DFT results

Mo$_{6}$Fe$_{4}$Ni$_{2}$C (Fd$\bar{3}$m, #227) | PBE | length of lattice vector a: 10.93 Å
NaScSe$_{2}$O$_{6}$ (Pnma, #62) | r2SCAN | length of lattice vector a: 12.77 Å | b lattice parameter: 5.506 Å | c-axis lattice parameter: 8.156 Å | density: 3.729 g/cc | mean nearest-neighbor separation: 1.818 Å | shortest Se–neighbor distance in the first coordination shell: 1.698 Å; vs observed: a = 12.807, b = 5.465, c = 8.141 Å (298 K, diffraction, on the paper's own axes)
molybdenum diphosphide (C2/m, #12), +1% uniaxial deformation along [010] | PBEsol | length of lattice vector a: 8.436 Å | b lattice parameter: 3.158 Å | c-axis lattice parameter: 7.434 Å | density: 6.068 g/cc | mean nearest-neighbor separation: 2.383 Å | shortest P–neighbor distance in the first coordination shell: 2.199 Å; vs observed: MoP2 (C2/m): c = 7.472 Å (X-ray diffraction, on the paper's own axes)
GST124 (I$\bar{4}$m2, #119) | PBEsol | length of lattice vector a: 6.017 Å | c-axis lattice parameter: 11.87 Å | density: 6.385 g/cc | mean nearest-neighbor separation: 2.968 Å | shortest Sb–neighbor distance in the first coordination shell: 3.009 Å | largest Sb–ligand distance in the first coordination shell: 3.041 Å; vs observed: GeSb2Te4 (stable, layered, R-3m): density = 6.467 g/cm³ (calculated from lattice parameters)